- covellite CuS (P63/mmc, no. 194): GGA-PBEsol lattice parameter a 3.743 Å, unit-cell edge length c 16.206 Å; vs experiment: a = 3.792, c = 16.34 Å (covellite)
- zinc-blende BrCu: revTPSS lattice parameter a 5.651 Å; vs experiment: a = 5.695 Å (experimental value quoted from Hull and Keen)